DFT results

Q: What does optB88-vdW give for orthorhombic WMo₂ReSe₈ (Pmm2)?
A: The ΔH_f is -0.48 eV per atom.

Q: What does DFT-LDA give for Au2AgIn2 (P3m1) (+4.5% biaxial strain in the (0001) plane)?
A: The mean atomic volume is 19.7 Å³/atom.

Task: estimate the PBE+U result for BaLaNi3O7 (Cm).
Answer: lattice parameter along the a axis 11.48 angstrom, cell parameter along the b axis 11.68 angstrom, c-axis length 5.386 angstrom and angle β between the conventional lattice vectors a and c 90.10 deg

Task: estimate the r2SCAN meta-GGA result for orthorhombic BaSrZr₂O₆ (Cmmm).
Answer: energy difference ΔE with respect to the Pmm2 phase -3.14 meV atom⁻¹

Task: estimate the DFT-LDA result for rhombohedral PdCoSi₄ (R-3m) (at 1.5 GPa).
Answer: calculated band gap 0.00 eV

Q: What does DFT (PBEsol) give for liberite (Li₂BeSiO₄)?
A: The shortest O–neighbor distance in the first coordination shell is 1.639 angstrom and the longest O bond length in the first coordination shell is 1.659 angstrom.

Q: What does DFT (PBEsol) give for tetragonal GeBi₂Te₄ (I-4m2) (remark: without LO-TO splitting)?
A: The highest optical phonon frequency at Γ is 104 cm^-1.
When GeBi2Te4 (R-3m) is measured, the highest zone-centre phonon is 152 cm⁻¹ (single crystal, 300 K, Raman scattering).

Q: What does r2SCAN meta-GGA give for cubic Cs₂PbF₆ (Fm-3m) (at 0.5 GPa) (remark: doubtful)?
A: The harmonic mean of the directional hole effective masses is 5.585 m_0.

Task: estimate the GFN1-xTB (tight binding) result for β-Cu₂HgI₄ (I-42m) (+2.4% biaxial strain in the (100) plane, other dimensions held).
Answer: m_e* 0.28 m_0

Task: estimate the DFT (PBEsol) result for cubic CoTi (Pm-3m).
Answer: mean atomic volume 12.6 Å³/atom

Task: estimate the LDA (VWN) result for moschelite (HgI) (at 1 GPa).
Answer: m_e* 0.17 m_0

Task: estimate the DFT (PBE) result for TaRu2Co (P4/mmm).
Answer: mean atomic volume 13.9 Å³/atom